* InSe in #140: PET-OMAD-S (machine-learned potential) V/N 26.4 A^3/atom
* K2TaNbO6 in #6, biaxial ε∥ = -1.5%, (001) plane: DFT-PBEsol V/N 12.6 A^3/atom
* LiAlZr2O6 in #25: rigid-ion Morse (force field) V/N 12.9 A^3/atom
* ZrSiGe2 in #115: DFT-PBEsol V/N 24.4 A^3/atom
* WMoP2I2 in #187: rev-vdW-DF2 V/N 20.3 A^3/atom
* ordered Sn0.2Si0.8C in #156, at p = 3 GPa: DFT-r2SCAN V/N 11.2 A^3/atom
* BaIn2SbP in P63mc: DFT-PBE V/N 33.1 A^3/atom
* BaSrTi2O6 in Pmm2: DFT-PBE V/N 12.8 A^3/atom
* TiSnO4 in Pnc2, -2.4% uniaxial strain along [010]: rigid-ion Morse (force field) V/N 11.0 A^3/atom
* PbNbO3 in #221: r2SCAN+rVV10 V/N 13.3 A^3/atom
* LaYV2O6 in P4/mmm: DFT-PBE V/N 11.6 A^3/atom
* cubic PbTiO3 in Pm-3m: TPSS V/N 12.2 A^3/atom [expt.: PbTiO3 (P4mm): volume 12.67 Å³/atom (158 K, diffraction)]
* Pb2ZnTe3 in I4/mmm, at 0.5 GPa: DFT-PBE V/N 31.7 A^3/atom
* BaTiO3 in Amm2, +3% biaxial strain in the (001) plane: DFT-PBEsol V/N 13.5 A^3/atom [expt.: unstrained BaTiO3 (Amm2): volume 12.85 Å³/atom (diffraction)]
* NbAl in #123: MACE-MPA-0 (machine-learned potential) V/N 16.9 A^3/atom
* ordered Ge0.75Si0.25 in #187, uniaxial [0001] strain of +2%: DFT-r2SCAN V/N 22.4 A^3/atom